Crystal & Symmetry & Case & Method & Remark & Result & experiment \\
\hline
C2SiTi & P-4m2, tetragonal & - & r2SCAN & - & lowest optical phonon at the zone centre (negative if imaginary) 274.8 cm⁻¹; mean lattice thermal conductivity at 300 K 102.1 W/(m K); lattice thermal conductivity across the c axis at 300 K 118.8 W/(m K); mean lattice thermal conductivity at 300 K with a single isotope of each element 113.5 W/(m K) & - \\
Ba2O3Sr & Cmcm, orthorhombic & - & MACE-MPA-0 (machine-learned potential) & - & bulk modulus 67 GPa & - \\
Pd2ScZn2 & C2/m, monoclinic & using the Mg2ScPd2 cell parameters & LDA & - & density of states within about 0.2 eV of the Fermi level 0.524 states/eV per atom & - \\
fluorite CeO2 & - & (111)-plane biaxial strain: +1% & LAK & - & volume 13.9 Å³ per atom & unstrained CeO2 (Fm-3m): volume = 13.19 Å³/atom (295 K, diffraction) \\
WC-type MoP & - & sheared by +2.4% between the [11-20] and [0001] axes & HSE06 & - & lowest optical phonon at the zone centre (negative if imaginary) 398.7 cm⁻¹ & - \\
HfAg2Au & I4/mmm & - & r2SCAN & - & elastic Debye temperature 214.8 K & - \\
Ag2GeO3 & Cc & - & r2SCAN & - & mean electron effective mass 0.43 electron masses & - \\
N5Nb2Ta2Ti & P3m1, trigonal & using the TiNb2Mo2N5 cell parameters & vdW-DF3-opt2 & - & density of states within about 0.2 eV of the Fermi level 0.280 states/eV per atom & - \\
S8Ta2VW & Pmm2, orthorhombic & - & HSE06+D3(BJ) & - & net magnetic moment 0.17 μB per atom & - \\
C4Hf3Ta & Cmmm, orthorhombic & - & r2SCAN & - & lattice constant a 6.499 Å; lattice constant b 9.170 Å; lattice constant c 3.244 Å; density 13.13 g/cm³; mean distance to the nearest neighbour 2.276 Å & - \\
ordered Mg0.5Cd0.5GeP2 & I-4, tetragonal & - & r2SCAN & - & calculated band gap 1.76 eV & - \\
ordered CdBeS1.5Se0.5 & Pmm2, orthorhombic & - & r2SCAN & - & calculated band gap 2.25 eV & - \\
Ge2Si & Pnnm, orthorhombic & - & PBEsol & - & density of states within about 0.2 eV of the Fermi level 0.374 states/eV per atom & - \\
Al2Mg2S3Te2 & P-3m1, trigonal & - & LDA & - & hole mass (harmonic mean over directions) 0.418 m_e & - \\
NaNbO2 & R3m, rhombohedral & - & vdW-DF-cx & - & formation energy -2.45 eV per atom & - \\
RbCdLaF6 & P312 & - & TM & doubtful: it includes the strain energy of another functional's geometry & formation energy -3.15 eV per atom & - \\